## V4SiC2 (Cmcm), compare: mixture
RPBE results
electronic band gap from the Hammer–Hansen–Nørskov (RPBE) functional: 0.00 eV

## columbite cadmium metatantalate
HSE06 hybrid DFT results
theoretical energy gap: 5.67 eV

## Cr4Sn3SbP8O32 (Cm)
r2SCAN+U results
cell volume per atom: 12.2 Å3/atom

## Ba3In4Bi4 (Immm), neutral In vacancy, In-rich
r2SCAN+rVV10 results
defect formation energy: 0.31 eV

## Ga2Ca3S6 (R-3m)
DD-RSH-CAM with spin-orbit coupling results
theoretical Eg^dir − Eg (DD-RSH-CAM): 0.00 eV

## Cu5O2(PO4)2 (P-1)
r2SCAN+U results
cell volume per atom: 11.1 Å3/atom
observed: volume = 11.35 Å³/atom (diffraction)

## AlNbIr2(102) surface (I4/mmm)
r2SCAN meta-GGA results
work function Φ: 3.98 eV

## AsTeSe2 (P1)
optB86b-vdW results
interlayer sliding barrier: 12.29 meV Å⁻²
interlayer sliding barrier (at the harder gap if there are two): 12.29 meV Å⁻²

## Ba3W2O9 (R-3c), neutral O vacancy, O-rich
r2SCAN meta-GGA results
defect formation energy: 4.56 eV

## InRh3Sc2 (R-3m)
r2SCAN meta-GGA results
volumetric mass density: 8.09 g/cm3
energy above the convex hull of competing phases: 324 meV/atom
cohesive energy: 5.10 eV per atom
D(EF): 0.70 per eV per atom

## Ag5YSr2S6 (C2/m)
TASK results
theoretical direct–fundamental bandgap difference (TASK): 0.03 eV

## TiZr2N (R-3m)
r2SCAN meta-GGA results
volumetric mass density: 5.96 g/cm3
energy above the convex hull of competing phases: 159 meV/atom
cohesive energy: 6.12 eV per atom
D(EF): 0.60 per eV per atom

## CdAg2SiTe2Se2 (C2), V_Ag (q = 0), Ag-rich conditions
r2SCAN+rVV10 results
defect formation energy: 0.29 eV

## In2Hf6N(20-21) surface (P-3m1)
r2SCAN meta-GGA results
work function Φ: 4.07 eV

## MgPt4Cu (Cmmm), (131) surface
r2SCAN meta-GGA results
r2SCAN E_ads(CH4, molecular): -0.11 eV

## SbSeO4F3 (P212121)
HSE06+D3 results
theoretical lowest direct bandgap: 4.64 eV
volumetric mass density: 4.00 g/cm3
energy above the convex hull of competing phases: 46 meV/atom

## ordered Cd0.2Zn0.8O (I-4m2)
r2SCAN meta-GGA results
remark: no self-trapped carrier was found
self-trapping energy for holes: 0.00 eV

## TlTh2(111) surface (I4/mcm)
r2SCAN meta-GGA results
work function Φ: 3.42 eV

## cesium carbonate (Cs2CO3) (P21/c), (001) facet
r2SCAN+rVV10 results
surface formation energy: 0.33 J/m2

## Au2HgGeTe3S(11-1) surface (Cm)
r2SCAN+rVV10 results
remark: perhaps lowered by a distortion
surface formation energy: 0.28 J/m2

## α-bismuth ferrite
r2SCAN+U+rVV10 results
enthalpy of formation: -1.55 eV per atom

## RhPd5 (P-3m1)
r2SCAN+rVV10 results
remark: 60% if the elements aren't told apart
area fraction of the dominant facet family in the Wulff shape: 41 %

## Tb2Cs3Br9(21-31) surface (R-3c)
r2SCAN+rVV10 results
surface formation energy: 0.21 J/m2

## Mg7HgZn4O12 (P3m1)
r2SCANh results
theoretical energy gap: 2.75 eV